Crystal & Symmetry & Method & Theoretical band gap E_g [eV] & measured \\
\hline
SnCdBr6 & #148 & GW (G0W0@HSE06) & 2.8 & - \\
TiMo6Se2S6 & R-3 & r2SCAN & 0.0 & - \\
TiZrO4 & #29 & HSE06 & 4.6 & TiZrO4 (alloy, Pbcn): band gap = 3.65 eV (diffuse reflectance at room temperature) \\
Ti4Mo & Fmmm & r2SCAN & 0.0 & - \\
RuBiO4 & #60 & HSE06 & 1.5 & - \\
Li5CuO3 & Cccm & DD-r2SCANH with spin-orbit coupling & 4.5 & - \\
Cr6Pd2NiRb6Te12 & #69 & HSE06 & 1.3 & - \\
Bi4CaSr3Fr4 & #6 & r2SCAN+rVV10 & 1.2 & - \\
Y4InN5 & R-3m & HSE06 & 1.6 & - \\
BiS & P-3m1 & optB86b-vdW & 0.0 & - \\
ClF5 & #62 & HSE06 & 5.6 & - \\
ScBeCH & #186 & HSE06 & 0.0 & - \\